Calculated properties

Calculations on CsAlS2 in C2/c with DFT-r2SCAN yield a transverse speed of sound in a polycrystal of 1.708 km/s and an elastic Debye temperature of 180.1 K.
Calculations on TiTa3Co7Cu in P3m1 with EAM (force field) yield a lowest optical phonon at the zone centre (negative if imaginary) of 54.63 cm⁻¹.
With DFT-PBEsol, we obtain for ScRh4Al3 in R-3m a lowest optical phonon at the zone centre (negative if imaginary) of 136.6 cm⁻¹.
Calculations on krypton (Kr) in P6_3/mmc with HSE06+D3 yield a density of 2.442 g/cm³, a mean distance to the nearest neighbour of 4.318 Å, a lattice constant a of 4.318 Å and a mean distance from the Kr site to its 12 nearest neighbours of 4.319 Å. Experimentally, Kr (P63/mmc) has a = 4 Å (film, 26 K). Experimentally, Kr (fcc, Fm-3m) has a density of 3.093 g/cm³ (0 K).
With DFT-PBEsol, we obtain for Mo2VSi2 in P4/mbm (-2.4% biaxial strain parallel to (001)) a volume of 13.5 Å³/atom.
Calculations on ordered NaBr0.5I0.5 in P4/mmm with DFT-HSE06 yield an energy of formation of -1.59 eV/atom.
Calculations on SrYAgSe3 in Cmcm ((100) biaxial strain, ε_∥ = +1.5%, ε_⊥ = 0) with DFT-r2SCAN yield a mean electron mass of 0.69 m_e.
Calculations on dimanganese boride (Mn2B) in I4/mcm (+1.5% [100] uniaxial strain) with PET-OMAD-S (machine-learned potential) yield a volume of 8.6 Å³/atom. In the lab, unstrained Mn2B (I4/mcm) shows a volume of 9.29 Å³/atom (diffraction).
With r2SCAN+rVV10, we obtain for NiRuAl3 in Cmcm a density of states within about 0.4 eV of the Fermi level of 0.479 states/eV per atom and an energy relative to the Cmmm order of 20.92 meV/atom.
Calculations on Sn3Se3S2Te in Cm with r2SCAN+D3(BJ) yield a mean distance from the Sn site to its 6 nearest neighbours of 2.707 Å.
With DFT-HSE06, we obtain for B2Al2AsSb3 in Fmm2 a calculated band gap of 0.43 eV.
Calculations on FePt6Pd in I4/mmm with DFT-PBEsol yield a net moment of 0.00 μB/atom.
Calculations on C4Si in R3m (-2.4% [0001] uniaxial strain) with DFT-r2SCAN yield a volume of 7.4 Å³/atom.
Calculations on ordered Ba0.25Ca0.75Te in Cmmm with DFT-HSE06 yield a calculated band gap of 2.25 eV.
Calculations on PtLi7 in Fm-3m (+1% biaxial strain in the (001) plane) with DFT-r2SCAN yield a density of 3.249 g/cm³, a mean distance to the nearest neighbour of 2.792 Å, a shortest distance from Li to its first shell of neighbours of 2.792 Å, a longest distance from Li to its first shell of neighbours of 2.826 Å and a strain normal to the (001) plane of -1.434 %.
Calculations on Mn2FeCo in Amm2 (-0.5% biaxial strain parallel to (001)) with DFT-r2SCAN yield a calculated band gap of 0.00 eV.
Calculations on NbWZr2S8 in P3m1 (at 0.5 GPa) with SCAN+rVV10 yield a density of states within about 0.4 eV of the Fermi level of 0.318 states/eV per atom.
Calculations on ErIrSi3 in I4mm (-1.6% [001] uniaxial strain) with MGGAC yield a net moment of 0.53 μB/atom.
Calculations on CsGeTaS5 in P-1 (+2.4% biaxial strain in the (001) plane) with DFT-r2SCAN yield a volume of 28.3 Å³/atom.
With HSE12s, we obtain for Pd3Se4 in Fd-3m a bulk modulus of 98 GPa.
With DFT-HSE06, we obtain for Rb2LiAsF6 in Fm-3m (-2.4% uniaxial strain along [001]) (remark: doubtful) a hole mass (harmonic mean over directions) of 2.351 m_e.
With HSEsol, we obtain for kesterite-type CZTSe (shear strain of +1.5% between the [100] and [001] directions) a calculated smallest direct gap of 0.682 eV. When unstrained Cu2ZnSnSe4 (kesterite, I-4) is measured, the band gap is 1.0 eV (approximate value).
With HSE06+D3(BJ), we obtain for Ca2CrO3Br in P4/nmm (remark: not the ground state) a hole mass (harmonic mean over directions) of 3.563 m_e and a largest spin moment on one atom of 2.451 μB.
With DFT-r2SCAN, we obtain for FeTe in Cmcm (on the lattice of VTe) a density of states within about 0.4 eV of the Fermi level of 0.870 states/eV per atom and a largest spin moment on one atom of 2.997 μB. Measurements on unstrained FeTe (P4/nmm) find an ordered moment of 2.3 μB (for Fe, approximate).